Task: estimate the LC-ωPBE result for K$_4$Ge(P$_2$S$_6$)$_2$ in No. 15 (on the r2SCAN+rVV10 structure).
Answer: theoretical band gap 8.2 eV
In the lab, K4Ge(P2S6)2 (monoclinic) shows a band gap of 3.0 eV (single crystal).

Q: What does DD-r2SCANH with spin-orbit coupling give for vacancy-ordered double perovskite Rb2TeBr6 in Fm-3m (on the r2SCAN+rVV10 structure)?
A: The theoretical band gap is 3.1 eV.
When it is measured, the optical gap is 2.0 eV (300 K, diffuse reflectance).

Q: What does BLYP give for alpha-zinc phosphide in No. 137?
A: The theoretical band gap is 0.4 eV.
Measurements on it find a band gap of 1.5 eV (tetragonal, direct).

Q: What does B3LYP give for Cs2ZnGe3Te8 in P212121 (remark: it relaxed far from the starting structure)?
A: The theoretical band gap is 1.8 eV.
When Cs2ZnGe3Te8 (P212121) is measured, the band gap is 1.07 eV (orthorhombic).

Q: What does HSE06 give for barite-type barium chromate?
A: The theoretical band gap is 4.5 eV.
In the lab, it shows a band gap of 2.63 eV (powder, UV-visible diffuse reflectance).

Task: estimate the HSE06 result for CaC$_2$ (calcium carbide) in No. 139.
Answer: theoretical band gap 2.7 eV

Q: What does G0W0@r2SCAN give for olivine-type Mg$_2$GeSe$_4$ (on the r2SCAN structure)?
A: The theoretical band gap is 3.1 eV.
In the lab, it shows a band gap of 2.02 eV (orthorhombic, single crystal).

Q: What does mTASK give for stephanite (Ag$_5$SbS$_4$) (on the r2SCAN structure)?
A: The theoretical band gap is 1.6 eV.
Experiment gives it a band gap of 1.62 eV (stephanite, powder, diffuse reflectance spectroscopy).